rhombohedral LaTiB2O6 (space group R-3) was studied in r²SCAN, where its G equals 43 GPa and its elastic modulus equals 118 GPa.

Sr2CrOsO6 (space group P4/mcc) was studied in r2SCAN+U, where its largest site-resolved magnetic moment equals 2.30 μ_B, its magnetisation μ0M equals 0.00 T and its energy advantage of parallel spin alignment over the best alternative arrangement equals -244 meV per magnetic atom. When Sr2CrOsO6 (R-3) is measured, the ordered moment is 2.03 μB (for Cr, give or take 0.3, at 2 K, by neutron diffraction, on a powder). When Sr2CrOsO6 (R-3) is measured, the saturation moment per atom is 0.022 μB (polycrystal, 4.5 K, vibrating-sample magnetometry up to 35 T).